Crystal & Space group & Case & Method & Remark & Result & experiment \\
\hline
WCu6Sn & P4/mmm, #123 & - & PBEsol & - & bulk modulus 162 GPa & - \\
LuNi2B2C & I4/mmm & - & AM05 & - & volume 10.3 Å³/atom & - \\
iron monosilicide (FeSi) & P6/mmm, #191 & - & PBEsol & doubtful & spin polarisation near the Fermi level -61.55 % & - \\
Ti2MnB2 & Cmmm, #65 & - & AM05 & - & density of states within about 0.2 eV of the Fermi level 0.491 states/eV per atom & - \\
BaCu2O2 & I4_1/amd, #141 & +4.5% shear, axes [001] and [100] & r2SCAN+D3(BJ) & - & lowest optical phonon at the zone centre (negative if imaginary) 48.23 cm⁻¹; mean electronic relative permittivity 5.612; long-wavelength refractive index (mean over directions) 2.369 & - \\
Ge2Sn3S4Se6 & P3m1, #156 & - & PET-OMat-S+D3(BJ) (machine-learned potential) & - & formation energy -0.33 eV/atom & - \\
FrK4Br5 & Immm & +3.6% uniaxial strain along [010], other dimensions held & HSEsol & - & calculated band gap 5.11 eV & - \\
Sc2SiGe & Amm2, #38 & - & PET-OMAD-S (machine-learned potential) & - & volume 18.1 Å³/atom & - \\
PbZnO2 & Pnma, #62 & 8 GPa & r2SCAN & - & lowest optical phonon at the zone centre (negative if imaginary) 34.83 cm⁻¹ & - \\
IGZO (InGaZnO4) & R3m, #160 & uniaxial strain ∥ [0001]: +2%, transverse dimensions constant & PBEsol0 & - & calculated smallest direct gap 3.482 eV & unstrained InGaZnO4 (R-3m): band gap 3.27 eV (powder, optical gap) \\
BaLaTi2O5 & P4/mmm, #123 & - & MACE-MPA-0 (machine-learned potential) & - & lowest optical phonon at the zone centre (negative if imaginary) 87.75 cm⁻¹ & - \\
PtCo2Si2 & P4/mbm, #127 & - & PBEsol & - & formation energy -0.58 eV/atom & - \\
CsGaSbH & P3m1, #156 & - & r2SCAN & doubtful: two programs disagree under PBEsol & mean electronic relative permittivity 8.314; long-wavelength refractive index (mean over directions) 2.884 & - \\
Ca2Bi3 & C2/m, #12 & - & BEEF-vdW & - & volume 34.0 Å³/atom & - \\
LaCoSn5 & P4/mmm, #123 & - & PET-OMat-S (machine-learned potential) & - & shear modulus (Hill average) 25.18 GPa; Young's modulus (Hill average) 66.60 GPa; elastic constant C11 87.14 GPa; elastic constant C12 56.51 GPa; elastic constant C13 41.60 GPa; elastic constant C33 110.1 GPa & - \\
R-niobium pentoxide & C2/m, #12 & - & HISS & - & lowest optical phonon at the zone centre (negative if imaginary) 132.6 cm⁻¹ & - \\
K3LuBr6 & C2/m, #12 & - & r2SCAN & - & mean distance from the Lu site to its 6 nearest neighbours 2.745 Å & - \\
Ga4PAsSb2 & Pmm2, #25 & - & r2SCAN & - & hole mass (harmonic mean over directions) 0.092 m_e & - \\
SrHg2In2 & I4/mmm, #139 & cell parameters taken from SrHg2Al2 & HSE12s & - & calculated band gap 0.00 eV & - \\
Hf5TiFe4Ni2 & I4/mmm & - & r2SCAN+rVV10 & - & formation energy -0.20 eV/atom & - \\
BaRuAs & P4/nmm, #129 & under biaxial strain of +2% in the (001) plane & r2SCAN & - & volume 29.9 Å³/atom & - \\
cubic perovskite strontium titanate & - & - & HSE06+BSE & - & binding energy of the lowest direct exciton 0.385 eV; refractive index at 589 nm with excitons 2.495 & refractive index 2.49 (average index) \\
Au4Cr & I4/m, #87 & - & PBEsol+SOC & not the ground state & net magnetic moment 0.75 μB/atom & - \\
Bi2O2Se & I4/mmm & - & optB88-vdW & - & formation energy -1.11 eV/atom & formation enthalpy -437.7 kJ/mol (298 K, temperature dependence of measured decomposition pressure) \\
Na2Rb2SSe & P4mm & - & AK13 & doubtful & hole mass (harmonic mean over directions) 2.990 m_e & - \\
Au3Zn & P6_3/mmc, #194 & - & vdW-DF3-opt1 & - & density of states within about 0.2 eV of the Fermi level 0.293 states/eV per atom & - \\
LaYPdCu & Amm2, #38 & - & PBEsol & without LO-TO splitting & highest zone-center phonon frequency 151 cm-1 & - \\
KAgO2 & C2/c & - & PBEsol & - & volume 19.5 Å³/atom & - \\
BaPtSn2Si & I4mm, #107 & - & mBEEF & - & formation energy -0.67 eV/atom & - \\
Sc2AlF9 & P-3m1, #164 & - & PBEsol & - & volume 14.6 Å³/atom & - \\
CrAg5 & Cmmm, #65 & - & MS0 & - & volume 16.8 Å³/atom & - \\
HPbSeCl & C2/m, #12 & under biaxial strain of +1.5% in the (001) plane & HSE06 & - & calculated band gap 2.45 eV & - \\